DFT results

Crystal, Space group, System, Method, Remark, Result, experiment
Sn5S6, No. 12, -, optB86b-vdW, doubtful: the gap is so narrow that the bands may be inverted, directionally averaged hole effective mass (harmonic mean) 0.429 mₑ, -
ordered Mg0.25Cd0.75Se0.25Te0.75, No. 38, "neutral selenium vacancy, 32-atom cell, from the pure elements", r2SCAN, -, formation enthalpy 3.12 eV, -
BiCdSb, No. 156, "(11-20)-oriented surface, 6.4 Å film", r2SCAN, -, D(E) averaged from about 0.2 eV below to about 0.2 eV above E_F 0.159 states/eV per atom, -
ordered Mg0.5Cd1.5Cu3Ga, No. 156, -, HSE06, -, D(E) averaged from about 0.4 eV below to about 0.4 eV above E_F 0.161 states/eV per atom, -
ilmenite zinc tin trioxide, -, "gold-for-tin substitution, 1 in 8", HSE06, -, calculated maximum gap around the Fermi energy 2.021 eV; calculated energy gap between occupied and unoccupied states 2.021 eV; net spin magnetization integrated over the cell 1 Bohr magnetons; maximum atom-resolved spin moment 0.364 Bohr magnetons, "undoped ZnSnO3 (R-3): band gap = 3.7 eV (powder, optical absorption)"
cubic perovskite strontium metasilicate, -, "iridium-for-silicon substitution, 12.5% Ir", PBEsol, -, calculated maximum gap around the Fermi energy 2.265 eV; calculated energy gap between occupied and unoccupied states 0.000 eV, -
Sc4CoSb, C2/c, "neutral Sb-on-Sc antisite (13-fold site), 24-atom cell, from the pure elements", r²SCAN+SOC, doubtful: it includes the strain energy of another functional's geometry, formation enthalpy -2.00 eV, -
PbSn5SiO8, No. 44, far pair, LC-ωPBE, doubtful: it includes the strain energy of another functional's geometry, pair binding energy (negative = bound) -0.090 eV, -
MgNiO3, R-3, -, HSEsol, -, calculated maximum gap around the Fermi energy 3.086 eV; calculated energy gap between occupied and unoccupied states 3.086 eV, -
VNb2ZrN4, No. 44, -, HSE06, -, D(E) averaged from about 0.2 eV below to about 0.2 eV above E_F 0.311 states/eV per atom, -
Co (cobalt metal), No. 166, -, r²SCAN+rVV10, -, magnetization M 1.83 μ_B/atom, "Co (hcp, P63/mmc): saturation moment per atom = 1.74 μB (bulk)"
MnCaBaTe3, No. 63, "neutral calcium on the barium site, 36-atom cell, from the pure elements", HSE06, not the ground state, formation enthalpy 1.08 eV, -
Au3InSbBi, No. 11, -, PET-OMat-S (machine-learned potential), -, formation enthalpy -0.07 eV per atom, -
ZnCu3, No. 194, "nickel-for-zinc substitution, 1 in 6", BEEF-vdW, doubtful: it includes the strain energy of another functional's geometry, ΔE_sub 0.36 eV, -
Hf5Sb3, No. 69, "neutral antimony vacancy (10-fold site), 32-atom cell", PBEsol, -, D(E) averaged from about 0.4 eV below to about 0.4 eV above E_F 0.678 states/eV per atom, -
Sn2TiZr2Se10, No. 156, "neutral selenium vacancy (site 7 of 10), 45-atom cell", HISS, -, calculated maximum gap around the Fermi energy 1.014 eV; calculated energy gap between occupied and unoccupied states 1.014 eV, -
Si6CGe5, No. 21, "gallium-for-silicon substitution (next to 1 C), 1 in 12", r²SCAN+rVV10, -, ΔE_sub 0.12 eV, -
ordered HfS0.2Se1.8, No. 8, -, r²SCAN+D3(BJ), doubtful, electron effective mass m* 0.51 mₑ, -
CoBaSi, No. 129, "(100)-oriented surface, 3.9 Å film", GAM, -, magnetization M 0.13 μ_B/atom, -
Al7Co, No. 10, "germanium-for-aluminum substitution (site 2 of 5), 14.3% Ge", r2SCAN, -, lattice constant a 4.664 angstrom; b-axis length 2.826 angstrom; unit-cell edge length c 9.109 angstrom; mean dopant-site bond length (CN = 12) 2.841 angstrom; volumetric strain based on volume per atom 0.881 %, -
W3CrB4, P1, -, OFR2, -, D(E) averaged from about 0.4 eV below to about 0.4 eV above E_F 0.456 states/eV per atom, -
Ir2NiO6, P42/mnm, "(001) surface, 18.5 Å film", PBEsol, -, surface energy per unit area 2.96 J/m^2, -
Al3B2N4P, No. 44, -, r2SCAN, -, Al–neighbour distance averaged over the 3 closest atoms 1.934 angstrom, -
CoFe6, No. 139, "(101)-oriented surface, 8.3 Å film", PBEsol+DMFT, -, long-time d-shell moment in the paramagnet (maximum over sites) 2.696 Bohr magnetons; maximum instantaneous local moment of a d shell 2.864 Bohr magnetons, -
double perovskite IrLa2MgO6, -, "(010)-oriented surface, 8.4 Å film", PBEsol, -, E_vac − E_F 4.56 eV, -
Pt4Co3Fe, No. 139, "neutral platinum on the iron site, 32-atom cell, from the pure elements", MACE-MPA-0 (machine-learned potential), -, formation enthalpy 0.62 eV, -
Sn6AuNi, No. 148, -, PBEsol, -, D(E) averaged from about 0.2 eV below to about 0.2 eV above E_F 0.403 states/eV per atom; Voigt–Reuss–Hill shear modulus 18.91 GPa; isotropic Young's modulus in the Voigt–Reuss–Hill (VRH) scheme 52.09 GPa; elastic stiffness c11 107.2 GPa; elastic stiffness c12 65.62 GPa; elastic stiffness c13 57.80 GPa, -
SnAuAg7, No. 44, -, SCAN, -, calculated band gap 0.00 eV, -
TbB12 (terbium dodecaboride), No. 225, "(001)-oriented surface, 7.4 Å film", HISS, -, calculated band gap 0.00 eV, "bulk TbB12 (UB12 type, Fm-3m): band gap = 0 eV (metallic, no gap)"
Al6Ni3CoW6, No. 174, -, SOGGA, doubtful: it includes the strain energy of another functional's geometry, formation enthalpy 0.06 eV per atom, -
Li2SiO3 (dilithium metasilicate), No. 36, -, PBEsol, -, formation enthalpy -2.61 eV per atom, formation enthalpy = -1648.1 kJ/mol (298 K)
Au3Al3Se5S, Cm, -, r2SCAN, -, compression modulus 72 GPa, -